Simulation summary

SrZnInGa$_{2}$ (Imm2, orthorhombic) / HISS / DOS near E$_{F}$ (about ±0.2 eV) 0.202 states/eV per atom
HfTaNbC$_{2}$ (Imm2, orthorhombic) / optB88-vdW (remark: doubtful: it includes the strain energy of another functional's geometry) / heat of formation -0.75 eV atom⁻¹
β-cristobalite SiO$_{2}$ (I$\bar{4}$2d, tetragonal), +0.8% biaxial strain in the (001) plane / r2SCANh / mean atomic volume 15.2 Å³/atom [experimental value: unstrained SiO2 (P3121): volume 12.58 Å³/atom (diffraction)]
Sn$_{2}$PbC (I$\bar{4}$2d, tetragonal) / SG4 / heat of formation 0.67 eV atom⁻¹
Ni2Cu3 (R-3m) / rev-vdW-DF2 (remark: doubtful: it includes the strain energy of another functional's geometry) / heat of formation 0.01 eV atom⁻¹
KNaCu$_{2}$Se$_{2}$ (P$\bar{3}$m1, trigonal) / PBEsol+D3(BJ) / mean atomic volume 20.0 Å³/atom
Al$_{3}$BN$_{2}$P$_{2}$ (Cm, monoclinic), on the lattice of Al3BN2As2 / r²SCAN / calculated band-gap energy 0.79 eV
ZnCuIr$_{4}$Sn$_{4}$ (C2/m, monoclinic) / optPBE-vdW / mean atomic volume 18.7 Å³/atom
Hf3NbC2Si2 (P3m1) / PET-OMat-S (machine-learned potential) / heat of formation -0.76 eV atom⁻¹
BaPtZn (P6$_{3}$/mmc, hexagonal) / r2SCAN-L / heat of formation -0.76 eV atom⁻¹
SrPdAs (P63/mmc), on the lattice of SrPdP / PBEsol / lowest optical phonon frequency at Γ (imaginary shown as negative) 58.47 1/cm
Ag2GeS2Te (Cmc21), +3% shear strain between [010] and [001] / HSE06 / average nearest-neighbor distance 2.386 Å / smallest first-neighbour distance of sulfur 2.195 Å / maximum distance from S to its first-shell neighbors 2.584 Å